First-principles data

At the r2SCAN meta-GGA level, monoclinic Ca<sub>5</sub>MgS<sub>6</sub> (space group C2/m, No. 12) shows a directionally averaged hole effective mass (harmonic mean) of 0.530 m0.

According to DFT-LDA, substitutional Li on the Mg site in tetragonal BaMg<sub>2</sub>Ge<sub>2</sub> (space group I4/mmm, No. 139) (substituted fraction x = 1/10) has an electronic density of states near the Fermi level (within about 0.4 eV) of 0.331 states/eV per atom.

As measured, W (bcc, Im-3m) has a mean surface energy of 2.8 J/m². According to r2SCAN+D3(BJ), A15 tungsten (110) (15.1 Å thick) has a surface energy σ of 4.4 J/m^2.

At the r2SCAN meta-GGA level, monoclinic thallium(III) selenide (010) (space group C2/c, No. 15) (6.3 Å thick) shows a VBM depth below vacuum of 4.7 eV.

As measured, LaFeO3 (Pnma) has an ordered moment of 3.77 μB (powder, for Fe, time-of-flight neutron diffraction). According to DFT (PBEsol), orthorhombic lanthanum orthoferrite (space group Imma, No. 74) has an electronic density of states near the Fermi level (within about 0.4 eV) of 0.552 states/eV per atom, a DOS spin polarization near E<sub>F</sub> of -62.48 % and a maximum atom-resolved spin moment of 2.493 μB.

According to TM, tetragonal TiPtAu (101) (space group P4/nmm, No. 129) (9.3 Å thick) has an electronic density of states near the Fermi level (within about 0.2 eV) of 0.705 states/eV per atom.

At the DFT-LDA level, In2Al8As5Sb5 (space group P1) shows a calculated widest band gap in the vicinity of the Fermi level of 0.242 eV and a calculated E<sub>LUMO</sub> − E<sub>HOMO</sub> of 0.242 eV.

According to HSEsol, the (10-10) surface of Mn2Ga2Si (space group P-3m1) (10.4 Å film) has a magnetic moment per atom of 1.3 μ_B/atom.

At the DFT (PBEsol) level, orthorhombic Au<sub>6</sub>CuAl<sub>2</sub> (001) (space group Fmmm, No. 69) (18.6 Å thick) shows an E<sub>vac</sub> − E<sub>F</sub> of 4.8 eV.

According to BLYP, hexagonal Ca<sub>2</sub>MgRh<sub>3</sub> (10-10) (space group P6<sub>3</sub>/mmc, No. 194) (14.2 Å thick) (remark: doubtful: it includes the strain energy of another functional's geometry) has a surface energy σ of 1.0 J/m^2.

According to r2SCAN meta-GGA, substitutional Ag on the Au site (site 1 of 2) in tetragonal VAu<sub>3</sub> (space group I4/mmm, No. 139) (substituted fraction x = 1/24) has an electronic density of states near the Fermi level (within about 0.4 eV) of 0.671 states/eV per atom, a total spin magnetic moment of the cell of 0.032 μB and a maximum atom-resolved spin moment of 2.571 μB.

At the r2SCAN meta-GGA level, the (100) surface of Pd2Ge (space group I4/mmm) (13.9 Å film) shows an E<sub>vac</sub> − E<sub>F</sub> of 4.7 eV.